## MgWPd$_6$ in P4/mmm, tetragonal
hybrid DFT (HSE06) results
formation energy: -0.40 eV/atom

## Rb2PdHg2Cl8 in C2/m, +0.75% shear strain between [010] and [001]
hybrid DFT (HSE06) results
calculated smallest direct gap: 3.392 eV

## ZrNb$_3$N$_4$ in I4/mmm, tetragonal
DFT (r2SCAN) results
formation energy: -1.31 eV/atom

## KLuO$_2$ in P6$_3$/mmc, hexagonal
DFT (r2SCAN) results
lowest optical phonon at the zone centre (negative if imaginary): 42.34 cm⁻¹
mean electronic relative permittivity: 3.433
long-wavelength refractive index (mean over directions): 1.853
birefringence (extraordinary less ordinary index): -0.140

## Sc$_4$Ga$_3$N$_7$ in R3m, rhombohedral
HISS results
calculated smallest direct gap: 2.883 eV

## Cd$_2$Hg$_2$ZnSTe$_4$ in Cm, monoclinic
SCAN+rVV10 results
remark: doubtful: it includes the strain energy of another functional's geometry
formation energy: -0.35 eV/atom

## Ga$_2$ZnGeO$_6$ in R3, rhombohedral
SevenNet-0 (machine-learned potential) results
bulk modulus: 184 GPa

## LaCo$_2$Si$_2$ in I4/mmm, tetragonal, lattice parameters set to LaOs$_2$Si$_2$ values
WC results
net magnetic moment: 0.22 μB/atom

## BaNbNO$_2$ in P4mm, tetragonal
DFT (r2SCAN) results
volume: 14.6 Å³/atom

## SrThBr$_6$ in R$\bar{3}$, rhombohedral, under biaxial strain of -2% in the (0001) plane
hybrid DFT (HSE06) results
calculated smallest direct gap: 5.559 eV

## Ti$_2$V$_2$C$_3$ in I4/mmm, tetragonal
DFT (r2SCAN) results
density: 5.196 g/cm³
mean distance to the nearest neighbour: 2.039 Å
lattice constant a: 4.168 Å
lattice constant c: 8.595 Å
mean distance from the V site to its 5 nearest neighbours: 2.068 Å

## MgZnO$_2$ in Pmmn, orthorhombic
DFT-LDA results
calculated band gap: 2.41 eV
experiment: MgZnO2 (alloy, P63mc): band gap 4.5 eV (film)